Within PET-OMAD-S (machine-learned potential), tungsten(IV) sulfide (WS2) [P42/mnm] is found to have an atomic volume of 18.0 Å³ per atom. Experimentally, WS2 (R3m) has a volume of 17.74 Å³/atom (diffraction).
Ba2BiTaO6 [Pmm2] was studied in PBEsol, where its atomic volume equals 17.4 Å³ per atom.
cobalt monoboride (CoB) [Pnma] (under 20 GPa) was studied in r2SCAN, where its atomic volume equals 7.2 Å³ per atom. In experiments on CoB (Pnma) at ambient pressure, the volume is 7.86 Å³/atom (diffraction).
WMoN2 [P-3m1] (+3% isotropic strain within the (11-20) plane) was studied in r2SCAN, where its atomic volume equals 10.5 Å³ per atom.
boron nitride (BN) [P-6m2] was studied in LDA, where its atomic volume equals 8.7 Å³ per atom. Experiment gives BN (F-43m) a volume of 5.91 Å³/atom (diffraction).
Within PBE, Cd7SSe2Te4 [Cm] (-1.6% isotropic strain within the (001) plane) is found to have an atomic volume of 32.4 Å³ per atom.
Within rigid-ion Morse (force field), MgZnO2 [R3m] (under 4 GPa) is found to have an atomic volume of 11.6 Å³ per atom.
Pt3Cu [Pmmm] (under 2.5 GPa) was studied in PBE, where its atomic volume equals 14.7 Å³ per atom.
Within r2SCAN, tetragonal tungstia [P4/nmm] is found to have an atomic volume of 14.0 Å³ per atom. In experiments on WO3 (P4/nmm), the volume is 13.83 Å³/atom (diffraction).
Pb2ZrRuO6 [Fm-3m] was studied in MACE-MPA-0 (machine-learned potential), where its atomic volume equals 13.8 Å³ per atom.
Within PBE, ScNbFe4 [P-6m2] (under 5 GPa) is found to have an atomic volume of 13.2 Å³ per atom.
Within non-SCC DFTB (tight binding), low cristobalite (silicon(IV) oxide) (under 7.5 GPa) is found to have an atomic volume of 10.1 Å³ per atom. In experiments on SiO2 (P41212) at ambient pressure, the volume is 14.27 Å³/atom (296 K, diffraction).
PtPd2Ni5Si8 [Pm] (-3% isotropic strain within the (100) plane) was studied in PBEsol, where its atomic volume equals 12.5 Å³ per atom.
Mo3ReS4Te4 [Pm] (at 2 GPa) was studied in rev-vdW-DF2, where its atomic volume equals 20.4 Å³ per atom.
Within MACE-MPA-0 (machine-learned potential), brownmillerite Sr2In2O5 (+1.6% axial strain in the [100] direction) is found to have an atomic volume of 16.3 Å³ per atom. In experiments on unstrained Sr2In2O5 (Ima2), the volume is 15.46 Å³/atom (diffraction).
SiSn [F-43m] was studied in GFN1-xTB (tight binding), where its atomic volume equals 27.4 Å³ per atom.